Computed values

Compound; Space group; System; Theory; Result; measured
MnP-type IrSi (001); -; 12.6 Å film; PBE; density of states within about 0.2 eV of the Fermi level 0.439 states/eV per atom; -
Al2RhLi (110); Fm-3m; 12.7 Å film; PBEsol; density of states within about 0.2 eV of the Fermi level 0.389 states/eV per atom; -
Ti2SiGe; C2/m; (100) surface, 8.7 Å film; r²SCAN; density of states within about 0.2 eV of the Fermi level 0.661 states/eV per atom; -
Ni3S2; R32; (0001) surface, 11.7 Å film; r2SCAN+rVV10; density of states within about 0.2 eV of the Fermi level 0.716 states/eV per atom; -
MnSb; -; film with its surfaces parallel to the (11-20) planes, about 8 Å thick, with Ni for the outermost Mn; PBE; "density of states within about 0.2 eV of the Fermi level 0.766 states/eV per atom; spin polarisation near the Fermi level -4.93 %; largest spin moment on one atom 2.545 μB"; -
L21 InMnNi2; -; -; LDA; "density of states within about 0.2 eV of the Fermi level 0.662 states/eV per atom; mean Fermi velocity 4.580 10⁵ m/s; spin polarisation near the Fermi level -31.81 %; largest spin moment on one atom 3.417 μB"; ordered moment 3.7 μB (for Mn, 15 K, XMCD)
Ti2NO (11-20); R-3m; 9.0 Å film; PBE; density of states within about 0.2 eV of the Fermi level 0.689 states/eV per atom; -
fcc Co (110); -; 3.7 Å film; LDA; "density of states within about 0.2 eV of the Fermi level 1.597 states/eV per atom; spin polarisation near the Fermi level -80.31 %; largest spin moment on one atom 1.839 μB"; -
ZrHfN (100); Cmmm; 15.0 Å film; PBEsol; density of states within about 0.2 eV of the Fermi level 0.634 states/eV per atom; -
1T-TiTe2; P-3m1; sheet, 5 layers; r2SCAN+D3(BJ)-ATM+SOC; density of states within about 0.2 eV of the Fermi level 0.422 states/eV per atom; -
TaMo2S5Se; Cm; sheet, 2 layers; PBE+D3(BJ); density of states within about 0.2 eV of the Fermi level 0.370 states/eV per atom; -
NiFe2Mn (110); P4/mmm; 3.4 Å film; LDA; "density of states within about 0.2 eV of the Fermi level 1.595 states/eV per atom; spin polarisation near the Fermi level -24.82 %; largest spin moment on one atom 2.792 μB"; -